6H-BaFeO3; PBEsol+SOC; electronic DOS in a window of about ±0.4 eV centered on the Fermi energy 0.250 states/eV per atom; largest on-site spin moment 3.523 Bohr magnetons; largest orbital moment magnitude on any atom 0.035 Bohr magnetons
Cu2O (copper(I) oxide) (Cmcm, No. 63), (100) slab, 5.5 Å thin film; MACE-MPA-0 (machine-learned potential); surface energy γ 0.8 J m-2
Co2NiCu5 (Pmm2, No. 25), neutral Ni vacancy defect, relative to the pure elements, supercell of 32 atoms; MACE-MPA-0 (machine-learned potential); formation energy E_f 1.0 eV
TiNbSi2As2 (P4mm, No. 99), neutral Nb antisite on the Ti site, 24-atom simulation cell; HISS; electronic DOS in a window of about ±0.4 eV centered on the Fermi energy 0.215 states/eV per atom
Ti2AlC MAX phase (P6_3/mmc, No. 194), substitutional Sc on the Ti site, 25% Sc doping; PBEsol+DMFT; largest persistent d-electron local moment in the paramagnet 0.090 Bohr magnetons; maximum short-time (τ = 0) d-shell moment 1.553 Bohr magnetons
V5B2C (I4/mcm, No. 140), neutral interstitial B, relative to the pure elements, supercell of 32 atoms; LAK (remark: doubtful: it includes the strain energy of another functional's geometry); formation energy E_f 1.1 eV
CuAlSTe(010) surface (Cc, No. 9), 11.9 Å thin film; N12 (remark: doubtful: it includes the strain energy of another functional's geometry); surface energy γ 0.3 J m-2
Ti3Mo (Imma, No. 74); optB88-vdW (remark: doubtful: it includes the strain energy of another functional's geometry); formation energy per atom 0.0 eV/atom
Ca2Pt3Zn (R-3m, No. 166), neutral Zn vacancy defect, relative to the pure elements, supercell of 24 atoms; SOGGA11 (remark: doubtful: it includes the strain energy of another functional's geometry); formation energy E_f 1.9 eV
ZrGe (Pnma), Ta substituting for Zr, 1 in 16; r²SCAN+SOC (remark: doubtful: it includes the strain energy of another functional's geometry); substitutional energy 1.7 eV
Hf3Mo2Pd(010) surface (Cmmm, No. 65), 6.9 Å thin film; TM (remark: doubtful: it includes the strain energy of another functional's geometry); surface energy γ 2.9 J m-2
MnPd7 (Fm-3m); PBEsol+DMFT (remark: not the ground state); largest persistent d-electron local moment in the paramagnet 4.167 Bohr magnetons; maximum short-time (τ = 0) d-shell moment 4.236 Bohr magnetons
HfTiIrAl8 (I4/mmm, No. 139); PET-OMat-S (machine-learned potential); mean atomic volume 17 Å^3/atom
Ca2LaInS4 (P2/m, No. 10); r2SCAN; formation energy per atom -2.0 eV/atom
LaRhSi3 (I4mm, No. 107), substitutional Ga on the Si site (5-fold site), 16.7% Ga doping; PBEsol; electronic DOS in a window of about ±0.4 eV centered on the Fermi energy 0.326 states/eV per atom
La8GeSe4S3 (R-3m), neutral Ge interstitial, 32-atom cell; r²SCAN+D3(BJ); electronic DOS in a window of about ±0.4 eV centered on the Fermi energy 0.444 states/eV per atom
Ir (iridium), (0001)-oriented film, thickness ≈ 13 Å, Pd substituted for the outermost Ir; HISS+SOC; calculated band gap E_g 0.0 eV
delta-Pd2Al3, substitutional Cu on the Al site (11-fold site), 16.7% Cu doping; optB88-vdW; electronic DOS in a window of about ±0.4 eV centered on the Fermi energy 0.352 states/eV per atom
HfTiIr4Zn2 (P4/mmm, No. 123), neutral Hf vacancy defect, 32-atom simulation cell; vdW-DF-cx; electronic DOS in a window of about ±0.4 eV centered on the Fermi energy 0.333 states/eV per atom
Mo2V2S7Se (P3m1, No. 156), neutral S vacancy defect (site 6 of 7), 36-atom simulation cell; HISS; net magnetic moment of the simulation cell (spin only) 6.075 Bohr magnetons; largest on-site spin moment 1.262 Bohr magnetons
In2SnGeTe4 (P2/m, No. 10), substitutional Sb on the Ge site, 1 in every 4 substituted; r2SCAN; electronic DOS in a window of about ±0.4 eV centered on the Fermi energy 0.382 states/eV per atom
LiNi2P2 (I4/mmm, No. 139), neutral Ni vacancy defect, 25-atom simulation cell; MS-PBEl; electronic DOS in a window of about ±0.4 eV centered on the Fermi energy 0.497 states/eV per atom
Hf6Zn7(10-11) surface (R-3m, No. 166), 4.4 Å thin film; vdW-DF3-opt2; electronic DOS in a window of about ±0.2 eV centered on the Fermi energy 0.920 states/eV per atom
Ta2TiFe3As3 (Amm2, No. 38); PET-OMat-S (machine-learned potential); formation energy per atom -0.4 eV/atom
FrYO2(11-20) surface (P6_3/mmc, No. 194), 7.1 Å thin film; HISS; EA 0.8 eV
TiS2I2, substitutional Hf on the Ti site in a sheet, 1 in every 8 substituted; r2SCAN; ionization energy 6.2 eV
In4Ga3P6As (Imm2), neutral In vacancy (site 2 of 4), 28-atom cell, from the pure elements; LDA (remark: doubtful: it includes the strain energy of another functional's geometry); formation energy E_f 4.3 eV
LaIrAl6 (P4/mmm, No. 123), substitutional Y on the La site, 1 in every 4 substituted; r2SCAN; a-axis lattice constant 4.262 angstrom; length of lattice vector c 8.463 angstrom; mean dopant–neighbour distance over the 16 closest atoms 3.397 angstrom; relative change in volume per atom -0.877 %
SrSbS2I(110) surface (P2_1/m, No. 11), 12.6 Å thin film; PBEsol; EA 4.0 eV
HfAu5(010) surface (Cmmm, No. 65), 12.0 Å thin film; HSE06; electronic DOS in a window of about ±0.2 eV centered on the Fermi energy 0.403 states/eV per atom
KMnF3 (Pnma); optB88-vdW (remark: not the ground state); largest on-site spin moment 4.591 Bohr magnetons [measured: ordered moment 4.8 μB (for Mn, give or take 0.2, at 10 K, by neutron diffraction, on a powder)]
1T-vanadium(II) bromide, ultrathin sheet, thickness of 4 layers; MS0 (remark: not the ground state); ionization energy 5.3 eV